DFT results

TiFeO3 (R3c) was studied in EV93, where its magnetic moment per atom equals 0.80 μ_B/atom.
Within PBEsol, KTiF2Cl2 (P4/mmm) is found to have a magnetic moment per atom of 0.17 μ_B/atom.
Within WC, MnFePtNi (Pmmm) is found to have a magnetic moment per atom of 0.00 μ_B/atom.
anti-ThCr2Si2-type Dy2BiO2 (at 2.5 GPa) was studied in HSE06, where its magnetic moment per atom equals 1.98 μ_B/atom.
Within PBEsol, MnTiBr6 (R-3) is found to have a magnetic moment per atom of 0.62 μ_B/atom.
TiCrIrZn (F-43m) (spins parallel) was studied in r2SCAN, where its magnetic moment per atom equals 0.75 μ_B/atom.
langasite-type Ba3Fe3Si2TaO14 (spins up-up-down) was studied in HSE06, where its magnetic moment per atom equals 0.22 μ_B/atom.
CoNi2Ga (P4/mmm) (-3% biaxial strain in the (001) plane, other dimensions held) was studied in HSE06, where its magnetic moment per atom equals 0.68 μ_B/atom.
VSnO2 (R-3m) was studied in LDA, where its magnetic moment per atom equals 0.46 μ_B/atom.
Fe2P2O7 (C2/m) (-0.5% uniaxial strain along [010]) was studied in PBEsol, where its magnetic moment per atom equals 0.73 μ_B/atom.
Within HISS, MnRu2As (P4/mmm) (spins 120° spiral) is found to have a magnetic moment per atom of 0.00 μ_B/atom.
Within HSE06, LaSm3N4 (Pm-3m) (-1.2% uniaxial strain along [110]) is found to have a magnetic moment per atom of 1.88 μ_B/atom.
Within HSE06, SrCo2O3 (Cmmm) (+1.12% shear strain between [001] and [010]) (remark: doubtful) is found to have a magnetic moment per atom of 0.33 μ_B/atom.
Mn7CuN2 (P4/mmm) was studied in HSE06 (remark: doubtful: the cells may be in different spin or electronic states, so their differences needn't come from the stated change), where its magnetic moment per atom equals 0.66 μ_B/atom.
Within PBEsol+SOC, Fe2AlB2 (Cmmm) (spins parallel) is found to have a magnetic moment per atom of 0.47 μ_B/atom. Experiment gives Fe2AlB2 (Cmmm) a net moment of 0.48 μB/atom (at 2 K, by magnetometry, on a single crystal).
Within r2SCAN, Fe6Co (R-3m) (at 4.5 GPa) is found to have a magnetic moment per atom of 2.49 μ_B/atom.
Within PBEsol, La2CrAlO6 (P4/mmm) (remark: not the ground state) is found to have a magnetic moment per atom of 0.30 μ_B/atom.
Hf2VS2Se4 (Cm) (+2% biaxial strain in the (001) plane) was studied in HSE06+D3(BJ), where its magnetic moment per atom equals 0.11 μ_B/atom.
CrAl8 (I4/mmm) was studied in r2SCAN, where its magnetic moment per atom equals 0.34 μ_B/atom.
IrF4 (Fdd2) (+1% biaxial strain in the (100) plane, other dimensions held) was studied in HSE06, where its magnetic moment per atom equals 0.20 μ_B/atom.
Within LDA, TaCoNi2Al4 (P4/mmm) is found to have a magnetic moment per atom of 0.09 μ_B/atom.
NbNi5Pd3 (Imm2) was studied in PBEsol, where its magnetic moment per atom equals 0.07 μ_B/atom.
LaMn2Si2C (P4/mmm) (spins ferromagnetic) was studied in r2SCAN, where its magnetic moment per atom equals 0.81 μ_B/atom.
IrCo2Cu2Al (Imm2) was studied in HSE06, where its magnetic moment per atom equals 0.79 μ_B/atom.